First-principles data

TaNbC2 (Ama2) by GGA-PBE -> average volume per atom 11.6 Å^3/atom
Ti2Ga (P63/mmc), +1% uniaxial strain along [11-20] by GGA-PBEsol -> average volume per atom 15.8 Å^3/atom [observed: unstrained Ti2Ga (P63/mmc): volume = 16.15 Å³/atom (diffraction)]